Simulation summary

According to PET-MAD-S 1.6+D3(BJ) (machine-learned potential), monoclinic In2Ge2O7 (at 3 GPa) has an atomic volume of 12.6 Å^3/atom. When In2Ge2O7 (C2/m) at ambient pressure is measured, the volume is 12.73 Å³/atom (300 K, diffraction).

At the rigid-ion Morse (force field) level, orthorhombic Zr3GeO8 (#25) (remark: doubtful: it relaxed to a cell whose proportions differ from the given one's by over 8%) shows an atomic volume of 11.2 Å^3/atom. As measured, Zr3GeO8 (I-42m) has a volume of 10.91 Å³/atom (diffraction).

According to rigid-ion Morse (force field), tetragonal ordered Sn0.5Si0.5O2 (#109) has an atomic volume of 10.2 Å^3/atom.

At the PBEsol level, trigonal As3Se2S (#164) shows an atomic volume of 20.0 Å^3/atom.

According to rev-vdW-DF2, 2H-SiC (#186) (uniaxial strain ∥ [11-20]: -1.5%) has an atomic volume of 10.4 Å^3/atom. Experimentally, unstrained SiC (P63mc) has a volume of 10.34 Å³/atom (diffraction).

At the PBEsol level, In2AlSb3 (P3m1) shows an atomic volume of 32.8 Å^3/atom.

At the r2SCAN level, Nb2MoN3 (P-6m2) shows an atomic volume of 10.6 Å^3/atom.

According to rev-vdW-DF2, tetragonal ordered Sr0.5Ca0.5Br2 (#129) has an atomic volume of 33.3 Å^3/atom.

According to PET-OMAD-S (machine-learned potential), PdAuAgBi (R-3m) (at 5 GPa) has an atomic volume of 17.9 Å^3/atom.

According to LDA, BaSrOTe (P4/mmm) has an atomic volume of 29.6 Å^3/atom.

According to PBEsol, CaGa2 (I41/amd) has an atomic volume of 22.0 Å^3/atom.

At the PBE level, orthorhombic Cd3SSe2 (#44) shows an atomic volume of 28.5 Å^3/atom.

According to PBEsol, trigonal Cd2HgF6 (#164) has an atomic volume of 13.4 Å^3/atom.

According to revPBE, hexagonal InBeAs (#194) has an atomic volume of 21.5 Å^3/atom.

According to AM05, beta-tin Si has an atomic volume of 15.0 Å^3/atom. When Si (Fd-3m) is measured, the volume is 20.02 Å³/atom (298 K, diffraction).

According to PET-OMat-S (machine-learned potential), orthorhombic BaCl2 (biaxially strained by +0.75% in the (100) plane) has an atomic volume of 31.0 Å^3/atom. Measurements on unstrained BaCl2 (Pnma) find a volume of 29.24 Å³/atom (diffraction).